Computed values

YZn2Sn2 [No. 129] by r2SCAN meta-GGA => cell volume per atom 22.6 Å³ per atom
C6H18AlCl3N2 [No. 62] by rVV10 => cell volume per atom 9.8 Å³ per atom [expt.: volume 10.38 Å³/atom (203 K, diffraction)]
face-centered cubic Ag, -0.75% biaxial strain parallel to (111) by MS-PBEl (remark: doubtful: the k-mesh, or the interpolation on it, may be too coarse) => cell volume per atom 17.0 Å³ per atom [expt.: unstrained Ag (Fm-3m): volume 17.06 Å³/atom (diffraction)]
Pb3MgHg2Te6 [Cmmm] by DFT (PBEsol) => cell volume per atom 30.2 Å³ per atom
WCo [No. 51] by vdW-DF3-opt1 => cell volume per atom 12.8 Å³ per atom
ScSb3Se6 [No. 166], -0.5% biaxial strain parallel to (0001) by r2SCAN+rVV10 => cell volume per atom 26.4 Å³ per atom
CrPt2Cd [No. 123], uniaxial [110] strain of -1.2% by MACE-MPA-0 (machine-learned potential) => cell volume per atom 15.9 Å³ per atom
MgScAl6 [No. 123], +0.5% biaxial strain parallel to (001) by MS-B86bl => cell volume per atom 17.8 Å³ per atom
CuAu-ordered CuInS2 [P-4m2] by r2SCAN meta-GGA => cell volume per atom 21.2 Å³ per atom [expt.: CuInS2 (I-42d): volume 21.04 Å³/atom (diffraction)]
WZn12 [No. 204] by DFT (PBEsol) => cell volume per atom 14.9 Å³ per atom
CoPt3 [No. 12], ferromagnetic alignment by DFT (PBEsol) => cell volume per atom 14.1 Å³ per atom [expt.: CoPt3 (Pm-3m): volume 14.06 Å³/atom (diffraction)]
delta-TaN [Fm-3m], at 5 GPa by LAK => cell volume per atom 10.8 Å³ per atom [expt.: TaN (P6/mmm) at ambient pressure: volume 11.31 Å³/atom (diffraction)]
Ag2GeSiTe4 [No. 5] by DFT (PBEsol) => cell volume per atom 31.1 Å³ per atom
C8H20Cu2I2N4S4 [No. 2], at p = 1 GPa by rVV10 => cell volume per atom 11.5 Å³ per atom [expt.: C8H20Cu2I2N4S4 (P-1) at ambient pressure: volume 12.75 Å³/atom (296 K, diffraction)]
demicheleite-(Br) (BiSBr) [Pnma] by rev-vdW-DF2 => cell volume per atom 27.6 Å³ per atom [expt.: volume 26.00 Å³/atom (diffraction)]
Zr2PdNi3In2 [No. 115] by HSE06 hybrid DFT => cell volume per atom 16.0 Å³ per atom
PdSe [Fm-3m] by rVV10 => cell volume per atom 19.2 Å³ per atom [expt.: PdSe (P42/mbc): volume 19.50 Å³/atom (153 K, diffraction)]
Co2GaGe [Fm-3m], +0.75% uniaxial strain along [111] by PET-OMat-S (machine-learned potential) => cell volume per atom 12.2 Å³ per atom
Y2Pt2Ga3 [No. 12] by r2SCAN meta-GGA => cell volume per atom 18.9 Å³ per atom
HfZr2S2Te3Se [No. 1], 31% unlike-species pairs, Cm ordering by r2SCAN+D3(BJ) => cell volume per atom 28.1 Å³ per atom
Li2NiIn [F-43m] by r2SCAN meta-GGA => cell volume per atom 14.6 Å³ per atom
Rb2GeClBr5 [No. 107], +1.6% biaxial strain parallel to (001) by DFT (PBEsol) => cell volume per atom 31.3 Å³ per atom
MgHfCo2 [No. 225] by DFT-LDA => cell volume per atom 13.4 Å³ per atom
Ni2RuAl4 [No. 160] by r2SCAN meta-GGA => cell volume per atom 13.5 Å³ per atom
Tm2PdPtSb2 [No. 115] by DFT (PBEsol) => cell volume per atom 23.1 Å³ per atom
Ir5Co [Cmmm] by DFT (PBEsol) => cell volume per atom 13.5 Å³ per atom
Cr2Hf2C3 [No. 160], -1% biaxial strain parallel to (10-10) by DFT (PBEsol) => cell volume per atom 11.1 Å³ per atom
ScCsSe2 [No. 166] by HISS => cell volume per atom 29.0 Å³ per atom
NpAsS [P4/nmm] by r2SCAN meta-GGA => cell volume per atom 21.5 Å³ per atom
GaIn4AsSb4 [No. 160] by r2SCAN meta-GGA => cell volume per atom 32.8 Å³ per atom
Sc3N [R-3c] by DFT (PBEsol) => cell volume per atom 17.5 Å³ per atom
CH3N3O2Se [P-1] by HSE06+D3 => cell volume per atom 12.1 Å³ per atom